According to r²SCAN+rVV10, CdCsSe3Y (space group Cmcm) has an E_f of -1.61 eV/atom.

At the r²SCAN+rVV10 level, Sr3As14 (space group P21/c) shows an E_f of -0.50 eV/atom.

According to DFT-r2SCAN, CaNaSb (space group Pnma) has an E_f of -0.96 eV/atom.

At the DFT-r2SCAN level, InPtY (space group P-62m) shows an E_f of -1.13 eV/atom.

At the r²SCAN+rVV10 level, F2Si (space group Pnma) shows an E_f of -2.64 eV/atom.

At the DFT-r2SCAN level, Cs2PtHg (space group R3m) shows an E_f of -0.09 eV/atom.

At the DFT-r2SCAN level, LaAu5 (space group F-43m) shows an E_f of -0.53 eV/atom.

According to DFT-r2SCAN, N2SiSr (space group P21/c) has an E_f of -1.39 eV/atom.

According to r²SCAN+rVV10, rosiaite-type CaO6Sb2 has an E_f of -2.13 eV/atom.

According to DFT-HSE06, LiAcAsH (space group P-6m2) has an E_f of -1.17 eV/atom.

According to DFT-PBEsol, Ca2AlGe2 (space group P4/mbm) has an E_f of -0.56 eV/atom.

At the r²SCAN+rVV10 level, BaGeHgSe4 (space group Ama2) shows an E_f of -0.95 eV/atom.

According to DFT-r2SCAN, CaBeB2O5 (space group I-4) has an E_f of -2.70 eV/atom.

At the DFT-r2SCAN level, BiF6Tl3 (space group P-6) shows an E_f of -2.12 eV/atom.

At the DFT-r2SCAN level, K2MoO6Te (space group R3m) shows an E_f of -1.85 eV/atom.

According to r²SCAN+rVV10, C4O5Zr (space group P4/m) has an E_f of -1.39 eV/atom.

At the DFT-r2SCAN level, Ca4Bi3Sb (space group Pm-3m) shows an E_f of -0.70 eV/atom.

At the DFT-PBEsol level, BaLi4Zn4 (space group P-3m1) shows an E_f of -0.12 eV/atom.

According to r²SCAN+rVV10, K2TiCl6 (space group I4/m) has an E_f of -2.15 eV/atom. In the lab, K2TiCl6 (Fm-3m) shows a formation enthalpy of -1761 kJ/mol (powder, 298.15 K, National Bureau of Standards evaluation of thermochemical measurements).

According to DFT-HSE06, AgCdI3 (space group Cc) has an E_f of -0.60 eV/atom.

According to DFT-r2SCAN, Bi5Hf2Ni2 (space group R3m) has an E_f of -0.22 eV/atom.

At the DFT-r2SCAN level, MnGeP2 (space group I-42d) shows an E_f of -0.27 eV/atom.

According to DFT-r2SCAN, PtTl2 (space group Fm-3m) has an E_f of -0.12 eV/atom.

According to DFT-r2SCAN, PtSbP (space group Pca21) has an E_f of -0.57 eV/atom.